Computed values

Lu4Ag2LiCuS8 in Cm
functional: GGA-PBEsol
volume: 20 Å³ per atom

NbCu in P-6m2
functional: BLYP
formation energy: 0.2 eV per atom

NaCl-type hafnium monocarbide, +2% equibiaxial strain in (001), other strain components zero
functional: RPBE
remark: without LO-TO splitting
highest zone-center phonon: 418 cm⁻¹

CdZnO2 in P3m1
functional: GGA-PBEsol
formation energy: -1.2 eV per atom

Pb2SnSeTe2 in Cm, -2.25% (100) biaxial strain
functional: r²SCAN
volume: 32 Å³ per atom

2H-SiC in P63mc, +1.5% biaxial strain in the (0001) plane
functional: PET-OMat-S (machine-learned potential)
volume: 11 Å³ per atom
experiment: unstrained SiC (P63mc): volume = 10.34 Å³/atom (diffraction)

ZnMn2Se4 in Fd-3m
functional: PW91
density of states within about 0.4 eV of the Fermi level: 0.415 states/eV per atom
spin polarisation near the Fermi level: 60.33 %
largest spin moment on one atom: 3.758 μB

dicopper tin trisulfide in Cc, ε_[010] = -1.6%, uniaxial
functional: GGA-PBE
calculated band gap: 0.0 eV

Au2AgGe in Amm2
functional: r²SCAN+rVV10
remark: doubtful: it includes the strain energy of another functional's geometry
formation energy: 0.1 eV per atom

antifluorite lithium sulphide in Fm-3m
functional: HSE06@PBE
calculated smallest direct gap: 5.238 eV

copper(II) oxide in P42/mmc, +1.5% equibiaxial strain in (001), other strain components zero
functional: LDA
density of states within about 0.2 eV of the Fermi level: 0.554 states/eV per atom
mean Fermi velocity: 3.000 10⁵ m/s
energy relative to the unstrained cell: 4.276 meV/atom
mean in-plane stress, positive in tension: 4.795 GPa

Zr3Si5C4Ge4 in P3m1, at 5 GPa
functional: LAK
density of states within about 0.4 eV of the Fermi level: 0.203 states/eV per atom

SnC4Si in P3m1
functional: MACE-MPA-0 (machine-learned potential)
lowest optical phonon at the zone centre (negative if imaginary): 19.05 cm⁻¹

MgGa2GeN4 in Pmm2
functional: PET-MAD-S 1.6 (machine-learned potential)
formation energy: -0.6 eV per atom

YAl3N4 in Cmmm
functional: GGA-PBE
hole mass (harmonic mean over directions): 0.457 m_e

vacancy-ordered double perovskite caesium hexachloroplatinate, +1% [111] uniaxial strain, lateral dimensions fixed
functional: GGA-PBEsol
electron effective mass: 0.85 electron masses